Calculated properties

When rhombohedral ordered MgSe₀.₅Te₀.₅ [R3m, No. 160] is calculated with DFT (LDA), the calculated max. energy gap near E_F is 1.559 eV and the calculated ε(lowest unoccupied) − ε(highest occupied) is 1.559 eV. When a Pd-for-Mg substitution in cubic Mg₂Si [Fm3̄m, No. 225] (on 1 of 32 sublattice sites) is calculated with DFT-HSE06, the calculated max. energy gap near E_F is 0.509 eV and the calculated ε(lowest unoccupied) − ε(highest occupied) is 0.000 eV. In experiments on undoped Mg2Si (Fm-3m), the band gap is 0.77 eV (extrapolated to 0 K). We ran DFT (LDA) on a Bi-for-Se substitution (site 2 of 3) in trigonal WMo₂S₃Se₃ [P3m1, No. 156] (on 1 of 12 sublattice sites) (remark: doubtful: the moment doesn't fit the electron count, so bands are partly filled on this k-mesh) and found that its calculated max. energy gap near E_F is 0.540 eV and its calculated ε(lowest unoccupied) − ε(highest occupied) is 0.000 eV. When an As-for-Sn substitution (2-fold site) in orthorhombic CaSn₂O₄ [Imma, No. 74] (with 8.33% arsenic) is calculated with DFT-r2SCAN, the calculated max. energy gap near E_F is 1.095 eV and the calculated ε(lowest unoccupied) − ε(highest occupied) is 1.095 eV. We ran M08-SO on cubic SrTiO₃ and found that its calculated max. energy gap near E_F is 6.502 eV and its calculated ε(lowest unoccupied) − ε(highest occupied) is 6.502 eV. In the lab, it shows a band gap of 3.2 eV (bulk). When a neutral Se vacancy (site 4 of 7) in rhombohedral CdZn₆Se₇ [R3m, No. 160] (42-atom supercell) is calculated with HISS, the calculated max. energy gap near E_F is 2.165 eV and the calculated ε(lowest unoccupied) − ε(highest occupied) is 2.165 eV. When Sb substituting for Mo in wolframite-type NiMoO4 [P2/c] (1 in 4) is calculated with DFT-r2SCAN (remark: not the ground state), the calculated max. energy gap near E_F is 0.817 eV and the calculated ε(lowest unoccupied) − ε(highest occupied) is 0.000 eV. In experiments on undoped NiMoO4 (P2/c), the band gap is 1.7 eV (polycrystal, 295 K, optical reflectance edge). When gray Se is calculated with DFT (LDA), the calculated max. energy gap near E_F is 0.775 eV and the calculated ε(lowest unoccupied) − ε(highest occupied) is 0.775 eV. In the lab, it shows a band gap of 1.84 eV (gray, helical chains).